DFT results

α-BIBO / BEEF-vdW / isotropic shear modulus: 26.4 GPa / effective isotropic Young modulus Y: 67.6 GPa / Poisson's ratio of a randomly oriented polycrystal: 0.282 / elastic constant C11: 167 GPa / elastic constant C12: 68.5 GPa / elastic constant C13: 58.1 GPa
B11 TiAu in P4/nmm / PET-OMATPES (a learned potential that was trained on r2SCAN), at its own relaxed structure and not DFT's / ΔE_f: -0.49 eV/atom
MnGa4 in Im-3m / PBE+D3 / lattice parameter a: 5.540 angstrom; vs measured: a = 5.596 Å (cubic PtHg4 type, 300 K, powder X-ray diffraction)
InF₃ (indium trifluoride) in R3̄c / BLYP / computed band-gap energy: 3.76 eV; vs measured: band gap 8.2 eV